Computed values

Experimentally, unstrained Sn (Fd-3m) has a volume of 34.19 Å³/atom (diffraction). When alpha-tin (-1.6% uniaxial strain along [001]) is calculated with DFT-PBE, the V/N is 36 A^3/atom.

In the lab, unstrained PtSb2 (Pa-3) shows a volume of 22.28 Å³/atom (diffraction). When geversite (platinum diantimonide) (+1% biaxial strain in the (001) plane) is calculated with DFT-PBE, the V/N is 24 A^3/atom.

When Li8VO6 (R-3, rhombohedral) is calculated with DFT-PBE, the V/N is 8 A^3/atom.

When CaZn2NSb (Pmmm, orthorhombic) is calculated with PET-OMAD-S (machine-learned potential), the V/N is 17 A^3/atom.

We ran DFT-PBE on beta-GaAlO3 (+2.4% biaxial strain in the (010) plane) and found that its V/N is 11 A^3/atom.

In the lab, PAsO4 (Pnma) shows a volume of 12.71 Å³/atom (diffraction). When PAsO4 (Cmcm, orthorhombic) is calculated with DFT-PBE, the V/N is 13 A^3/atom.

We ran DFT-PBE on Hf3ZrCP3 (Amm2, orthorhombic) and found that its V/N is 17 A^3/atom.

We ran DFT-PBEsol on BAlN2 (P-4m2) and found that its V/N is 8 A^3/atom.

We ran PET-OMat-S+D3(BJ) (machine-learned potential) on GaAl3N4 (Cm, monoclinic) (-1.2% biaxial strain in the (001) plane) and found that its V/N is 11 A^3/atom.

We ran PET-MAD-S 1.6 (machine-learned potential) on AgCuIn4 (I422) (+3% uniaxial strain along [001]) and found that its V/N is 21 A^3/atom.

When TiPdZn2 (Fm-3m, cubic) (+2.4% uniaxial strain along [110]) is calculated with DFT-PBEsol, the V/N is 14 A^3/atom.

In experiments on MnS (Fm-3m) at ambient pressure, the volume is 17.82 Å³/atom (diffraction). We ran r2SCAN+rVV10 on alabandite (manganese(II) sulfide) (at 6 GPa) (remark: not the ground state) and found that its V/N is 16 A^3/atom.